Calculated properties

CaH2F4 (Fddd), (010) surface, 7.5 Å film | HSE06 hybrid DFT | theoretical energy gap: 9.00 eV
tetragonal VIr, W substituting for vanadium, 1 in 16 | r2SCAN meta-GGA | substitutional energy: 0.61 eV
Ta2VO6 (P-31m), (11-20) surface, 5.2 Å film | HSE12s | magnetization M: 0.33 Bohr magnetons per atom
Pt4Ni4Ga, (100) slab, about 8 Å thick (on the ordered crystal's own axes), with Co for the outermost Ni | DFT (PBEsol) | workfunction: 4.81 eV
Ir (iridium) (P63/mmc, No. 194) | optPBE-vdW | theoretical energy gap: 0.00 eV [observed: Ir (Fm-3m): band gap = 0 eV (a metal, no gap)]
In2SbSe (P4/mmm, No. 123) | BEEF-vdW (remark: doubtful: it includes the strain energy of another functional's geometry) | ΔH_f: -0.22 eV/atom
Pb5CdSe3Te3 (P3m1, No. 156) | DFT-LDA | theoretical widest band gap in the vicinity of the Fermi level: 0.475 eV | theoretical gap between the highest occupied and lowest unoccupied levels: 0.475 eV
In2TiZnN (P4/mmm) | r2SCAN meta-GGA | cell length a: 4.712 Å | c: 3.985 Å | crystallographic density D_x: 6.697 g/cm³ | mean NN distance: 2.357 Å | average distance d_avg from In to the 2 nearest atoms: 2.356 Å
BaMg2Au (R3m, No. 160), (11-20) surface, 7.2 Å film | HSE06 hybrid DFT | theoretical energy gap: 0.00 eV
Pd8AgZn2, (010) film, about 10 Å thick (on the ordered crystal's own axes), with Pt for the outermost Pd | HSE06 hybrid DFT | workfunction: 5.25 eV
Au5Zn2Al2 (C2/m, No. 12), (110) surface, 8.2 Å film | r²SCAN+SOC | DOS near E_F (about ±0.2 eV): 0.304 states/eV per atom
Pb4SnSTe4 (Cm, No. 8), (010) surface, 4.6 Å film | r2SCAN meta-GGA | electron affinity: 3.48 eV